Simulation summary

At the HSE06+D3 level, tetragonal manganese(II,III) oxide in I41/amd (remark: D3 may have made this false) shows a highest phonon frequency as q → 0 including the nonanalytic term of 732 cm-1.
Experiment gives NaBaP3O9 (P212121) a = 5.785, b = 11.055, c = 12.278 Å (diffraction, on the paper's own axes). According to optB88-vdW, orthorhombic NaBaP3O9 in P212121 has a length of lattice vector a of 5.741 Å, a unit-cell parameter b of 11.099 Å and a c-axis lattice parameter of 12.306 Å.
In experiments on SnCl2 (Pnma), the band gap is 3.9 eV (300 K, diffuse reflectance). At the HSE06 level, cotunnite-type stannous chloride shows a computed minimum vertical gap between the valence and conduction bands of 4.06 eV.
At the HSE06+D3 level, orthorhombic gadolinium scandate in Pnma shows a μ_spin(Gd) of 6.86 μ_B.
Experiment gives RuSe2 (Pa-3) a formation enthalpy of -38.6 kcal/mol, or -0.558 eV/atom (298 K). According to LAK, cubic ruthenium diselenide has a formation energy per atom of -0.5 eV per atom.
When ReSi (P213) is measured, a = 4.775 Å (powder). According to HSEsol, FeSi-type rhenium monosilicide has a length of lattice vector a of 4.731 Å.
At the RPBE level, tetragonal Ca2ZnSi2O7 in P-421m shows an optical dielectric constant of 2.99.
According to HSE06, monoclinic Ba2ZnV2O8 in P21/c (geometry optimized with r2SCAN) has a computed Eg of 5.1 eV.
As measured, Ag8GeS6 (Pna21) has a = 15.147, b = 7.47, c = 10.585 Å (298 K, powder XRD, on the paper's own axes). At the PBEsol level, Ag8GeS6 in Pna21 (remark: it relaxed far from the starting structure) shows a length of lattice vector a of 14.929 Å, a unit-cell parameter b of 7.358 Å and a c-axis lattice parameter of 10.469 Å.
Measurements on EuCd2P2 (P-3m1) find a saturation moment per atom of 1.38 μB (trigonal CaAl2Si2-type, 1.8 K, magnetometry). According to RPBE, trigonal EuCd2P2 in P-3m1 has a magnetic moment per atom of 1.4 μ_B/atom.
At the HSE06+D3 level, orthorhombic Cs2HgSn3Se8 in P212121 shows a formation energy per atom of -0.7 eV per atom.
Experimentally, Sb2Se3 (Pnma) has a refractive index of 5.132 (at 633 nm, crystalline state, ellipsometry). At the PBE level, antimonselite (antimony selenide) (remark: of the electrons alone, at long wavelengths) shows a refractive index (RI) of 3.93 and a birefringence of 1.28.
At the r2SCANh level, orthorhombic BiMg2VO6 in Pnma shows a computed minimum vertical gap between the valence and conduction bands of 4.54 eV.
As measured, MgF2 (P42/mnm) has a formation enthalpy of -1123.4 kJ/mol (298 K). At the MS2 level, sellaite (magnesium fluoride) shows a formation energy per atom of -3.5 eV per atom.
Experimentally, Ba5Nb4O15 (P-3m1) has a = 5.79, c = 11.75 Å (Ba5Ta4O15 type). According to r2SCAN, hexagonal perovskite Ba5Nb4O15 has a length of lattice vector a of 5.812 Å and a c-axis lattice parameter of 11.826 Å.
Experiment gives LiClO4 (Pnma) a volume of 11.91 Å³/atom (173 K, diffraction). At the r2SCAN+rVV10 level, LiClO4 in Pnma shows a volume of 11 Å³/atom.